{"formula": "Al6NbTa", "sg": "Cmmm", "case": "substitutional Zr on the Nb site, under -0.75% of biaxial strain in the (010) plane ({001} on the underlying tetragonal axes), 1 in 4", "xc": "DFT (PBE)", "remark": "doubtful: it includes the strain energy of another functional's geometry", "energy of substitution [eV]": -0.03}
{"formula": "Ca3PbF8", "sg": "Cmmm", "case": "Cl substituting for F (next to 3 Ca, 6 F and 1 Pb), 1 in 16", "xc": "SevenNet-l3i5 (machine-learned potential)", "energy of substitution [eV]": 3.06}
{"formula": "CdI2-type FeBr2", "sg": "P-3m1", "experiment": "ordered moment = 4.4 μB (hexagonal, for Fe, neutron diffraction)", "xc": "rVV10", "mean density of states in a window of roughly ±0.2 eV centred on EF [states/eV per atom]": 0.987, "Fermi-surface average of vF [10⁵ m/s]": 1.230, "spin polarisation of the electronic states near the Fermi level [%]": -100, "largest local magnetic moment (spin contribution) [Bohr magnetons]": 3.467}
{"formula": "HZO(010) surface", "sg": "Pmmn", "case": "3.6 Å film", "xc": "DFT (PBEsol)", "calculated electronic band gap [eV]": 3.62}
{"formula": "GaInP2(11-20) surface", "sg": "P3m1", "case": "4.0 Å film", "experiment": "bulk GaInP2 (alloy, F-43m): band gap = 1.9 eV (295 K)", "xc": "HSE06@PBE", "calculated electronic band gap [eV]": 2.63}
{"formula": "Ta8C5", "sg": "R-3m", "xc": "r2SCAN meta-GGA", "remark": "doubtful: it includes the strain energy of another functional's geometry", "formation enthalpy [eV/atom]": -0.66}
{"formula": "ScLi(100) surface", "sg": "P4/nmm", "case": "4.8 Å film", "xc": "DFT (PBEsol)", "workfunction [eV]": 2.97}
{"formula": "AlGa2As3", "sg": "Imm2", "case": "neutral Ga interstitial, 30-atom cell, from the pure elements", "xc": "PET-OMAD-S (machine-learned potential)", "ΔEf [eV]": 2.06}
{"formula": "Zn5CdS6", "sg": "P3m1", "case": "substitutional Cl on the S site (site 1 of 6), 1 in 18", "xc": "PET-OMAD-S (machine-learned potential)", "energy of substitution [eV]": 0.77}
{"formula": "SnZrSe4", "sg": "P-3m1", "case": "substitutional Bi on the Sn site, 1 in 4", "xc": "PBE+D3(BJ)", "remark": "doubtful: the moment doesn't fit the electron count, so bands are partly filled on this k-mesh", "total magnetic moment per cell [Bohr magnetons]": 0.550, "largest local magnetic moment (spin contribution) [Bohr magnetons]": 0.048}
{"formula": "Sc2YN3(010) surface", "sg": "Immm", "case": "6.9 Å film", "xc": "DFT-LDA", "conduction band minimum below the vacuum level [eV]": 3.31}
{"formula": "BaPtSb", "sg": "P-6m2", "case": "(11-20) surface, 6.9 Å film", "xc": "r2SCAN meta-GGA", "mean density of states in a window of roughly ±0.2 eV centred on EF [states/eV per atom]": 0.973}
{"formula": "Al2GaPAs2(010) surface", "sg": "Imm2", "case": "12.0 Å film", "xc": "HSE06@PBE", "ionization potential [eV]": 5.68}
{"formula": "Be4HfTi3Si4", "sg": "P2/m", "case": "neutral C interstitial, 24-atom cell", "xc": "DFT (PBEsol)", "mean density of states in a window of roughly ±0.4 eV centred on EF [states/eV per atom]": 0.282}
{"formula": "Al3ZnNi3Fe", "sg": "P4mm", "xc": "DFT (PBE)", "calculated electronic band gap [eV]": 0.00}
{"formula": "face-centered cubic cobalt(111) surface", "case": "6.1 Å film", "experiment": "Co (fcc, Fm-3m): work function = 5 eV", "xc": "DFT (PBEsol)", "workfunction [eV]": 5.08}